With hybrid DFT (HSE06), we obtain for Cu$_2$Ir$_7$Sr$_3$ (No. 166) (2.5 GPa) a calculated band gap of 0.0 eV.
With DFT (r2SCAN), we obtain for zircon-type VYbO$_4$ a bulk modulus B of 156 GPa. In experiments on it, the bulk modulus is 141 GPa (powder, high-pressure X-ray diffraction in methanol-ethanol).
With DFT-PBEsol, we obtain for Zn$_2$CdMgO$_4$ (No. 6) (under biaxial strain of +2% in the (010) plane, other dimensions fixed) (remark: without LO-TO splitting) a highest optical phonon frequency at Γ of 549 cm⁻¹.
Calculations on InPt$_2$U (No. 139) with DFT-PBEsol yield a formation energy per atom of -0.5 eV atom⁻¹.
Calculations on Mn$_8$Ir (No. 139) with AM05 (remark: not the ground state; doubtful) yield a N(E) within ~0.2 eV of E$_F$ of 1.478 states/eV per atom.
Calculations on Ga8P7Sb (I-42m) (+0.8% biaxial strain in the (001) plane) with DFT-PBEsol yield a m$_h$* (harmonic average over directions) of 0.181 m_e, a strain energy E$_s$ of 0.973 meV atom⁻¹ and an average in-plane stress (tensile positive) of 1.010 GPa.
With HSEsol, we obtain for C$_{18}$H$_{14}$O$_2$S$_2$ (No. 2) a calculated E$_g$ (direct) of 1.605 eV.
Calculations on AgGaO2 (Pna21) (+1% biaxial strain in the (100) plane) with rSCAN yield an optical transition energy (median) of 6.671 eV.
Calculations on Al$_2$SrBaF$_{10}$ (No. 5) (in the unit cell of BaSrGa$_2$F$_{10}$) with DFT (r2SCAN) (remark: doubtful) yield a m$_h$* (harmonic average over directions) of 7.653 m_e.
Calculations on Na$_4$TeO$_5$ (No. 79) ((110) biaxial strain, ε = -0.5%) with DFT-PBEsol yield a calculated band gap of 1.7 eV.
With PBEsol+DMFT, we obtain for Ti4InN2S (P-6m2) (+1.2% biaxial strain in the (11-20) plane) a largest screened d-shell local moment in the paramagnetic phase of 0.131 μ_B, a largest unscreened (instantaneous) d-shell local moment of 1.554 μ_B and a mass enhancement m*/m of 1.205.
With PET-MAD-S 1.6 (machine-learned potential), we obtain for TaYGe (No. 129) a formation energy per atom of -0.7 eV atom⁻¹.
With r²SCAN+SOC, we obtain for FeMoB2 (Amm2) a magnetization M of 0.6 μ_B/atom.
With r²SCAN+rVV10, we obtain for Pd$_2$SeS$_3$ (No. 4) (under biaxial strain of -2.4% in the (001) plane, other dimensions fixed) an average distance from each atom to its closest neighbor of 2.204 Å, a minimum first-shell distance around Se of 2.227 Å and a longest Se bond length in the first coordination shell of 2.416 Å.
Calculations on AlCdNO (No. 26) with DFT (LDA) (remark: doubtful: it includes the strain energy of another functional's geometry) yield a formation energy per atom of -1.6 eV atom⁻¹.
Calculations on ZnNi$_6$Mn (No. 123) with vdW-DF yield a magnetization M of 0.7 μ_B/atom.